PET-OMat-S (machine-learned potential) gives TaAlCo4Mo2 in P-4m2 a bulk modulus B_0 of 185 GPa.
PBEsol gives tetragonal ErAlP2O8 in I-4m2 a mass density of 5.058 g/cm^3, an avg. NN distance r_NN of 1.652 Å, a lattice constant a of 6.619 Å, a cell length c of 5.757 Å and an avg. NN distance at the Al site (8 neighbors) of 2.149 Å.
LDA predicts that 1T-SnSe2 (under biaxial strain of +1.5% in the (10-10) plane, other dimensions fixed) has a theoretical lowest direct band-gap energy E_dir of 1.063 eV. Measurements on unstrained SnSe2 (CdI2 type, P-3m1) find a smallest direct gap of 1.62 eV (single crystal, 300 K, forbidden direct transitions, optical absorption edge).
r2SCAN+D3(BJ) predicts that C2H6Cd in P21/c (at 2 GPa) has a cell volume per atom of 8.8 Å3/atom. Measurements on C2H6Cd (P21/c) at ambient pressure find a volume of 11.16 Å³/atom (150 K, diffraction).
HSE06 gives orthorhombic Cs4Cu2PSb in Amm2 a theoretical energy gap of 1.77 eV.
HISS+SOC predicts that rhombohedral GaAl3P3Sb in R3m has a lowest ω_opt(Γ) (< 0 if imaginary) of 103.8 cm-1.
PBEsol predicts that trigonal BaCdO2 in P3_121 (remark: doubtful) has a hole conductivity effective mass (directional harmonic mean) of 4.638 m0.
r2SCAN predicts that tetragonal ScRu2Sb2 in I4/mmm has a cell volume per atom of 20.4 Å3/atom.
MACE-MPA-0 (machine-learned potential) gives orthorhombic CoPdNi3 in Imm2 (remark: without LO-TO splitting) a highest Γ-point phonon frequency of 236 cm-1.
GW (G0W0 from r2SCAN) gives trigonal LaNaSeSO8 in P3m1 a theoretical energy gap of 7.65 eV.
PBEsol predicts that orthorhombic La3NbO7 in Cmcm (uniaxial [010] strain of +1.6%) has a cell volume per atom of 14.7 Å3/atom. As measured, unstrained La3NbO7 (Cmcm) has a volume of 15.01 Å³/atom (diffraction).
HSEsol gives TlI-type SnS (uniaxial [010] strain of -1.6%) an absorption edge at α = 10 μm⁻¹ of 1.502 eV, a reflectance (589 nm) of 48.59 %, an index of refraction n for 589 nm light of 5.109, an optical extinction coefficient at a wavelength of 589 nm of 1.561, an index of refraction n for 193 nm light of 1.368 and an optical extinction coefficient at a wavelength of 193 nm of 2.197. Experiment gives unstrained SnS (orthorhombic) a refractive index of 3.6 (single crystal, infrared, extrapolated to zero wavelength, excluding lattice and free-carrier parts, infrared reflection).
TM gives tetragonal V3Ta2Al in P4/mmm (in the V3W2Al lattice) a DOS within ~0.2 eV of E_F of 0.946 states/eV per atom.
HSE06 gives orthorhombic BaSrPt2Sn6 in Amm2 a theoretical energy gap of 0.00 eV.
r2SCAN gives orthorhombic CoFeBi2O8 in Cmmm (remark: doubtful: the run may have ended in a false, metastable or unconverged electronic or spin state) a mass density of 7.851 g/cm^3, an avg. NN distance r_NN of 1.928 Å, a lattice constant a of 6.514 Å, a b-axis length of 6.532 Å, a cell length c of 6.569 Å and an avg. NN distance at the Co site (6 neighbors) of 2.012 Å.
PBEsol predicts that tetragonal RuNi3Al4 in P4/mmm has a DOS within ~0.2 eV of E_F of 0.371 states/eV per atom, a G_Hill of 96.77 GPa, a VRH Young's modulus of 247.2 GPa, an elastic tensor component C11 of 275.2 GPa, an elastic tensor component C12 of 134.8 GPa and an elastic tensor component C13 of 144.6 GPa.